In3Ga2AlAsN5 (space group P3m1, #156) by PBEsol → lattice constant a 3.448 Å, c lattice constant 34.91 Å, density 6.060 g/cm3, ⟨dNN⟩ 2.051 Å, d_min(Al–first shell) 1.842 Å, largest Al–ligand distance in the first coordination shell 2.055 Å
CuAu-type In0.5Ga0.5P by HSE06 → theoretical band gap 1.9 eV; vs measured: In0.5Ga0.5P (alloy, F-43m): band gap = 1.85 eV (direct)
Hf2TiS3Se3 (space group P3m1, #156) by GLLB-SC → average electron effective mass 0.81 m_e
LiCuBr2 (lithium copper bromide) (space group Pmn21, #31) by PET-OMAD-S (machine-learned potential) → volume 23 Å³/atom
AgCuSe (space group Cmcm) by MACE-MPA-0+D3(BJ) (machine-learned potential) → bulk modulus B0 44 GPa
La-Ga compound LaGa2 (space group P6/mmm, #191), +1% (0001) biaxial strain by PBEsol → DOS near EF (about ±0.2 eV) 0.553 states/eV per atom, average band velocity magnitude at EF 4.626 10⁵ m/s, total energy per atom referenced to zero strain 2.457 meV atom⁻¹, average in-plane stress (tensile positive) 1.721 GPa
Cd2SSe (space group P4/nmm) by LDA (remark: doubtful) → DOS near EF (about ±0.2 eV) 0.136 states/eV per atom
cubic SrSnO3 (space group Pm-3m) by PET-MAD-S 1.6 (machine-learned potential) → polycrystalline longitudinal sound velocity 6.857 km s⁻¹, transverse wave speed cT in a polycrystalline solid 4.022 km s⁻¹, Debye temperature from elastic constants 558.9 K
Al2NP (space group P3m1, #156), +0.75% (0001) biaxial strain by PBE → total energy per atom referenced to zero strain 1.091 meV atom⁻¹, average in-plane stress (tensile positive) 1.665 GPa
10H-zinc sulphide, +1.6% (0001) biaxial strain by PBE → directionally averaged hole effective mass (harmonic mean) 0.375 m_e, total energy per atom referenced to zero strain 4.219 meV atom⁻¹, average in-plane stress (tensile positive) 2.211 GPa; vs measured: unstrained ZnS (phase not stated): hole mass = 0.58 m_e (300 K, zincblende and wurtzite not distinguished)
rock-salt thallium(I) bromide (space group Fm-3m, #225) by PBE → density 6.083 g/cm3, ⟨dNN⟩ 3.385 Å, lattice constant a 6.771 Å, mean distance d_avg of the 6 nearest atoms from the Br site 3.385 Å; vs measured: TlBr (Fm-3m): a = 6.56 Å (film); TlBr (Pm-3m): density = 7.56 g/cm³ (300 K)
SnSi2 (tin silicide) (space group I4/mmm, #139) by PBEsol (remark: doubtful) → c lattice constant 10.17 Å
niobium pentafluoride (space group I4/m, #87) by r²SCAN+D3(BJ) (remark: doubtful) → lattice constant a 6.362 Å
HfMo3N4 (hafnium molybdenum nitride) (space group C2/m, #12), +3.6% strain applied along the [100] axis by PBE → lattice constant a 12.91 Å, lattice parameter b 2.909 Å, c lattice constant 5.022 Å, density 10.10 g/cm3, ⟨dNN⟩ 2.197 Å, d_min(Mo–first shell) 2.176 Å
MoSSe, atomically thin sheet by LDA → theoretical band gap 1.7 eV
In3GaN3As (space group Amm2) by PET-OMAD-S (machine-learned potential) → Debye temperature from elastic constants 324.5 K
CuPt-ordered GaAlAs2 (space group R3m), at 0.5 GPa by HSE06@PBE → theoretical minimum vertical band gap 1.426 eV
ScInN2 (space group P4/mmm) by PBEsol (remark: doubtful) → directionally averaged hole effective mass (harmonic mean) 0.527 m_e
CuPt-ordered In0.5Ga0.5As (space group R3m, #160) by PBEsol → lowest q = 0 optical phonon frequency ν_opt (minus sign if imaginary) 46.78 cm-1
SnPbO2 (tin lead oxide) (space group P4/nmm, #129) by LDA → volume 18 Å³/atom
La3Ag3Si2Ge (space group P-6, #174), +0.5% (0001) biaxial strain by PBEsol → total energy per atom referenced to zero strain 0.326 meV atom⁻¹, average in-plane stress (tensile positive) 0.556 GPa
WSSe (space group P-6m2, #187), +2% (0001) biaxial strain by PBE+D3(BJ) → strain along the (0001) plane normal -0.682 %
ZrTa2Mo3C6 (space group P2/m), +2.4% biaxial strain in the (001) plane by PET-MAD-S 1.6 (machine-learned potential) → total energy per atom referenced to zero strain 14.94 meV atom⁻¹, average in-plane stress (tensile positive) 9.501 GPa
TiZrGe (titanium zirconium germanide) (space group Cmcm, #63) by PBE → transverse wave speed cT in a polycrystalline solid 3.131 km s⁻¹, Debye temperature from elastic constants 392.7 K
Lu-Ga compound LuGa3 (space group Pm-3m, #221), +3% strain applied along the [111] axis by PET-OMat-S (machine-learned potential) (remark: without LO-TO splitting) → maximum zone-center phonon frequency (no LO-TO splitting) 171 cm-1
Co-Au-Sn compound Co3Au3Sn2 (space group R-3m, #166) by PBEsol → volume 16 Å³/atom
cadmium chromium sulfide thiospinel by HSEsol → theoretical band gap 1.5 eV; vs measured: optical gap = 1.57 eV (spinel, absorption edge)
AlB5Sb6 (space group P-62m, #189) by PBE+D3(BJ) → formation energy per atom 0.9 eV atom⁻¹
Ti2SO (space group Imm2, #44), +2% strain applied along the [100] axis by PBEsol → largest O–ligand distance in the first coordination shell 2.224 Å, average lateral strain -0.647 %
tetragonal platinum monosulfide, -0.75% (001) biaxial strain by PBE0@PBE → theoretical band gap 2.2 eV; vs measured: unstrained PtS (P42/mmc): band gap = 1.4 eV (powder, diffuse reflectance)
LuScGaN3 (space group I4mm) by PET-OMAD-S (machine-learned potential) → lowest q = 0 optical phonon frequency ν_opt (minus sign if imaginary) -69.10 cm-1
vacancy-ordered double perovskite cesium tin(IV) chloride (space group Fm-3m, #225) by optB88-vdW → average electron effective mass 0.57 m_e